Volume: theory against experiment

DyPtSi (Pnma)
- lab: 18.26 Å³/atom (diffraction)
- calculated, DFT-r2SCAN: 18.5 Å³/atom

Hf3Ni2Si3 (Cmcm)
- lab: 15.35 Å³/atom (diffraction)
- calculated, DFT-r2SCAN: 15.06 Å³/atom
- calculated, DFT-PBEsol: 14.85 Å³/atom
- calculated, DFT-PBE: 15.31 Å³/atom
- calculated, PET-OMat-S (machine-learned potential): 15.26 Å³/atom
- calculated, r²SCAN+rVV10: 14.95 Å³/atom
- calculated, MACE-MPA-0 (machine-learned potential): 15.26 Å³/atom
- calculated, DFT (LDA): 14.5 Å³/atom
- calculated, SevenNet-0 (machine-learned potential): 15.31 Å³/atom

La2Rh5B4 (Fmmm)
- lab: 14.17 Å³/atom (diffraction)
- calculated, DFT-PBE: 14.4 Å³/atom
- calculated, DFT-PBEsol: 13.93 Å³/atom
- calculated, DFT-r2SCAN: 14.26 Å³/atom
- calculated, PET-OMAD-S (machine-learned potential): 13.93 Å³/atom
- calculated, the RPA on the volume (on r²SCAN's orbitals): 14.17 Å³/atom
- calculated, MACE-MPA-0 (machine-learned potential): 14.49 Å³/atom

BaGdFe2O5 (Pmma)
- lab: 13.10 Å³/atom (diffraction)
- calculated, r²SCAN+U: 13.23 Å³/atom

Tl2Nb6VCl18 (R-3)
- lab: 22.35 Å³/atom (diffraction)
- calculated, r²SCAN+U: 22.95 Å³/atom

C3H7N4Cl (C2/c)
- lab: 9.80 Å³/atom (233 K, diffraction)
- calculated, r²SCAN+rVV10: 9.34 Å³/atom

C5H11N13O7 (P-1)
- lab: 9.30 Å³/atom (160 K, diffraction)
- calculated, r²SCAN+rVV10: 8.82 Å³/atom

Ca2Ni7P4 (Pmn21)
- lab: 13.61 Å³/atom (diffraction)
- calculated, r²SCAN+rVV10: 13.11 Å³/atom
- calculated, DFT-r2SCAN: 13.25 Å³/atom
- calculated, DFT-PBE: 13.46 Å³/atom

Tm4Ni2InGe4 (C2/m)
- lab: 19.06 Å³/atom (293 K, diffraction)
- calculated, DFT-r2SCAN: 18.95 Å³/atom
- calculated, DFT-PBE: 19.36 Å³/atom

C6HCl4NO2 (P-1)
- lab: 16.62 Å³/atom (293 K, diffraction)
- calculated, r²SCAN+rVV10: 15.59 Å³/atom

YbSn3 (Pm-3m)
- lab: 25.68 Å³/atom (diffraction)
- calculated, SevenNet-l3i5 (machine-learned potential): 26.5 Å³/atom
- calculated, DFT-PBEsol: 24.8 Å³/atom
- calculated, DFT-r2SCAN: 25.67 Å³/atom

C6H18N2O6P2 (P21/c)
- lab: 9.07 Å³/atom (150 K, diffraction)
- calculated, r²SCAN+rVV10: 8.09 Å³/atom